Simulation summary

| compound | space group | measured | method | volume [Å³ per atom] |
|---|---|---|---|---|
| Ca2ZrSnPN3 | Pm | - | GAM | 16.5 |
| Pb6SSe5 | C2/m | - | HSE06 hybrid DFT | 28.9 |
| Ag3CuTi4Zr4 | Cm | - | GGA-PBEsol | 18.1 |
| chalcopyrite CuInS2 | I-42d | volume 21.04 Å³/atom (diffraction) | r2SCAN meta-GGA | 21.2 |
| In2AuYb | Cmcm | volume 23.16 Å³/atom (diffraction) | r2SCAN+SOC | 22.9 |
| ZnSnBiSb | Cc | - | AM05 | 33.7 |
| Cd5SSe4 | I-4m2 | - | Stillinger-Weber (force field) | 27.1 |
| CaPdO3 | Cmcm | - | SG4 | 11.1 |
| Rh5Sn | Cmmm | - | SevenNet-l3i5 (machine-learned potential) | 15.2 |
| Au4In4Sn3Bi | Pm | - | HSEsol | 24.3 |
| SrNi2Ga2 | Fddd | - | GGA-PBEsol | 18.1 |
| MoNiSrBaO6 | F-43m | - | r2SCAN+rVV10 | 12.5 |
| Zr5Cu2In | I4/mmm | - | PET-MAD-S 1.6 (machine-learned potential) | 19.6 |
| WMoO6 | P4mm | - | WC | 14.0 |
| Cs2Cu2Cd2SeS3 | Cm | - | PET-OMAD-S (machine-learned potential) | 26.6 |
| GaTi4GeN2 | P-6m2 | - | PET-OMAD-S (machine-learned potential) | 12.5 |
| Zn4La4SiGe3 | C2 | - | MACE-MPA-0 (machine-learned potential) | 23.2 |
| rock salt KBr | - | volume 35.69 Å³/atom (diffraction) | GGA-PBEsol | 35.2 |
| Co6Mn2TiAs6 | R-3 | - | SevenNet-l3i5 (machine-learned potential) | 14.6 |
| Al4Ru5Cr | P4/mmm | - | r2SCAN meta-GGA | 13.2 |
| CsLaSTe | R3m | - | HSE06 hybrid DFT | 37.7 |
| Al5N2AsSb2 | Imm2 | - | r2SCAN meta-GGA | 17.3 |
| Sn2GeTe2Se2 | C2/m | - | PET-OMAD-S (machine-learned potential) | 27.4 |
| InCd2NaS4 | Cm | - | MS0 | 26.1 |
| Al3AgFe2 | P4/mmm | - | GGA-PBEsol | 12.9 |
| TiZr2O6 | P4_2/mnm | - | rigid-ion Morse (force field) | 12.0 |
| Rh4MnLa2B4 | C2/m | - | GGA-PBEsol | 13.7 |
| KFr2Cl3 | P-3m1 | - | HSE06 hybrid DFT | 41.1 |
| Na2CdBr2Cl2 | Cmmm | - | PET-OMAD-S (machine-learned potential) | 26.4 |
| In2Mg2Co | P4/mmm | - | PET-OMat-S (machine-learned potential) | 23.7 |
| AuMgP | P3m1 | - | MACE-MPA-0 (machine-learned potential) | 20.5 |
| Ba8SiGeBr8 | P-1 | - | PET-OMAD-S (machine-learned potential) | 42.5 |